Computed values

Pb2HfNbO6 (P4mm) was studied in SevenNet-l3i5 (machine-learned potential) (remark: without LO-TO splitting), where its top optical phonon equals 672 cm⁻¹.
Fe₃Mn₆GeSi₂ (P3̄m1) was studied in MACE-MPA-0 (machine-learned potential) (remark: without LO-TO splitting), where its top optical phonon equals 329 cm⁻¹.
Within WC, HfZr₂TiSe₈ (P4̄2m) (remark: without LO-TO splitting) is found to have a top optical phonon of 261 cm⁻¹.
Within DFT (PBEsol), TiMoN₂ (P4/mmm) (remark: without LO-TO splitting) is found to have a top optical phonon of 519 cm⁻¹.
Within DFT-LDA, 1T-TiSe₂ (remark: without LO-TO splitting) is found to have a top optical phonon of 303 cm⁻¹.
Tl₂SnPbI₆ (P4/m) was studied in PET-OMAD-S (machine-learned potential) (remark: without LO-TO splitting), where its top optical phonon equals 109 cm⁻¹.
delafossite CuAlO2 (R-3m) was studied in DFT (PBEsol) (remark: without LO-TO splitting), where its top optical phonon equals 753 cm⁻¹. In experiments on CuAlO2 (R-3m), the highest zone-centre phonon is 773 cm⁻¹ (delafossite 3R, powder, 300 K, Raman spectroscopy).
Within MACE-MPA-0 (machine-learned potential), RuMoN2 (P4/mmm) (remark: without LO-TO splitting) is found to have a top optical phonon of 244 cm⁻¹.
HfSiCSn (P3m1) was studied in PET-OMat-S (machine-learned potential) (remark: doubtful: the cell's symmetry or starting geometry may have kept it from a lower structure; without LO-TO splitting), where its top optical phonon equals 840 cm⁻¹.
Within DFT-LDA, Hg2Zn4Se3Te3 (P3m1) (remark: without LO-TO splitting) is found to have a top optical phonon of 258 cm⁻¹.
zinc-blende InSb (F-43m) (at 2 GPa) was studied in PET-OMat-S+D3(BJ) (machine-learned potential) (remark: without LO-TO splitting), where its top optical phonon equals 182 cm⁻¹. In experiments on InSb (zincblende, F-43m) at ambient pressure, the highest zone-centre phonon is 179.6 cm⁻¹ (300 K, polarized micro-Raman).
Ba₃ZnP₂Te (P4/mmm) was studied in MACE-MPA-0 (machine-learned potential) (remark: without LO-TO splitting), where its top optical phonon equals 407 cm⁻¹.